Computed values

[MS2] Ca2CuO2Cl2 [I4/mmm], +2% biaxial strain in the (001) plane: density of states N(E) averaged over approximately E_F ± 0.2 eV = 0.122 states/eV per atom
[HSE06@PBE] 4H-CSi, ε_biax = -3% in the (0001) plane: computed band gap = 2.94 eV [experiment: unstrained CSi (4H, P63mc): band gap = 3.2 eV (298 K)]
[GGA-PBE] Br3Cl3K2Re [R3m, No. 160], [0001], [1-100] shear strain component = +4.5%: average nearest-neighbor distance = 2.689 Å, smallest first-neighbour distance of rhenium = 2.369 Å, longest Re bond length in the first coordination shell = 2.538 Å
[PET-OMat-S (machine-learned potential)] ordered MnS0.5Se0.5 [C2/m, No. 12]: volume = 17.6 Å3/atom
[PBE+D3] hexagonal Li3P [P63/mmc, No. 194], ε_biax = +1% in the (0001) plane: volume = 14.2 Å3/atom [experiment: unstrained Li3P (P63/mmc): volume = 14.63 Å³/atom (167 K, diffraction)]
[GGA-PBE] BiKTe2 [R-3m, No. 166], ε_biax = +1.6% in the (0001) plane (remark: without LO-TO splitting): maximum zone-center phonon frequency (no LO-TO splitting) = 118 cm-1
[GGA-PBEsol] MnNi3 [P-6m2] (remark: doubtful): enthalpy of formation = 0.02 eV atom⁻¹
[GGA-PBEsol] ordered Si0.5Sn0.5 [Cm, No. 8], ε_biax = +2% in the (001) plane: longest Sn bond length in the first coordination shell = 2.836 Å, out-of-plane strain ε_⊥ for the (001) orientation = -1.601 %
[PET-OMAD-S+D3(BJ) (machine-learned potential)] AsCd2Cl [P3m1, No. 156], ε_biax = -2.4% in the (0001) plane (remark: without LO-TO splitting): maximum zone-center phonon frequency (no LO-TO splitting) = 252 cm-1
[GGA-PBEsol] hexagonal diamond Si: a = 3.830 Å, lattice constant c = 6.332 Å, ρ = 2.319 g/cm3, average nearest-neighbor distance = 2.351 Å [experiment: a = 3.8, c = 6.28 Å (δ, hP4, metastable, decompressed from β-Si); Si (phase not stated): density = 2.33 g/cm³ (77 K)]
[GGA-PBEsol] MgCdZnO3 [P3m1]: enthalpy of formation = -1.70 eV atom⁻¹
[PBE0@PBE] ITl, 2D sheet, isotropic in-plane strain of +1.5%: E_vac − E_VBM = 6.27 eV
[r²SCAN] zinc-blende HgSe, ε_biax = -0.75% in the (001) plane: volume = 29.4 Å3/atom [experiment: unstrained HgSe (F-43m): volume = 28.07 Å³/atom (diffraction)]
[SevenNet-0 (machine-learned potential)] Al2Ge3N8Zn3 [Cmm2, No. 35]: volume = 11.7 Å3/atom
[rev-vdW-DF2] ReS2Te2Zr [P-6m2, No. 187], under 1 GPa pressure: a = 3.374 Å, lattice constant c = 13.45 Å, ρ = 7.473 g/cm3, average nearest-neighbor distance = 2.678 Å
[GGA-PBEsol] Lu2Si2O7 [C2/m], +2% biaxial strain in the (010) plane: longest Si bond length in the first coordination shell = 1.652 Å, out-of-plane strain ε_⊥ for the (010) orientation = -2.064 %
[r²SCAN] O8P2Te [C2/m, No. 12]: electron band mass = 0.71 mₑ
[GGA-PBEsol] FeOsBi2I2 [P2/m], -1.5% biaxial strain in the (100) plane: longest Fe bond length in the first coordination shell = 2.647 Å, out-of-plane strain ε_⊥ for the (100) orientation = 1.357 %
[rigid-ion Morse (force field)] AlCuO6Ti2 [R3, No. 146], -3% [1-100] uniaxial strain: volume = 9.4 Å3/atom
[vdW-DF-cx] BaO6SrTi2 [Pmm2, No. 25]: electron band mass = 0.57 mₑ
[GGA-PBE] CrMnTe2 [P4/mmm, No. 123]: volume = 23.8 Å3/atom
[revPBE] ordered W0.5Mo0.5O3 [Pm, No. 6], ε_biax = +3% in the (001) plane (remark: doubtful): electron band mass = 1.32 mₑ
[r2SCAN+D4] monoclinic BaBiO3 [C2/m, No. 12], ε_biax = +1% in the (100) plane (remark: doubtful: the gap is so narrow that the bands may be crossed or inverted): computed band gap = 0.14 eV
[WC] Cd2PbSSe2 [P-3m1, No. 164], ε_biax = +2.4% in the (0001) plane (remark: without LO-TO splitting): maximum zone-center phonon frequency (no LO-TO splitting) = 206 cm-1
[DFT-LDA] MoO3 [Pna21, No. 33], [001], [010] shear strain component = +0.75% (remark: doubtful): hole eff. mass (directional harmonic avg.) = 3.415 mₑ
[SevenNet-l3i5 (machine-learned potential)] NbSi8Ti3 [C222, No. 21] (remark: without LO-TO splitting): maximum zone-center phonon frequency (no LO-TO splitting) = 435 cm-1
[PBE+U] FeCr2BiO8 [P-3m1]: volume = 14.7 Å3/atom
[GGA-PBEsol] PdCo2Ni [P21/m], +2% biaxial strain in the (100) plane, other dimensions held: magnetic moment per atom = 1.10 μB per atom
[DFT-LDA] rutile-type O2Ta, ε_biax = -0.5% in the (001) plane: density of states N(E) averaged over approximately E_F ± 0.2 eV = 0.393 states/eV per atom
[PBE+D3] beta-N4Sn3: computed min. direct gap = 0.152 eV [experiment: N4Sn3 (Fd-3m): band gap = 1.6 eV (powder, soft X-ray absorption and emission spectroscopy)]
[MACE-MPA-0 (machine-learned potential)] Co2NiRuSi8 [R3m, No. 160], -1% [1-100] uniaxial strain: volume = 13.6 Å3/atom
[GGA-PBE] AlN [P63/mmc, No. 194]: volume = 8.6 Å3/atom [experiment: AlN (P63mc): volume = 10.43 Å³/atom (diffraction)]